DFT results

* kesterite Cu2ZnSnSe4 (I-4), +2.4% biaxial strain in the (001) plane: PET-MAD-S 1.6 (machine-learned potential) average volume per atom 24 Å^3/atom [observed: unstrained Cu2ZnSnSe4 (I-42m): volume = 22.93 Å³/atom (diffraction)]
* gallium monophosphide (GaP) (P63/mmc): GGA-PBE average volume per atom 17 Å^3/atom [observed: GaP (F-43m): volume = 20.24 Å³/atom (diffraction)]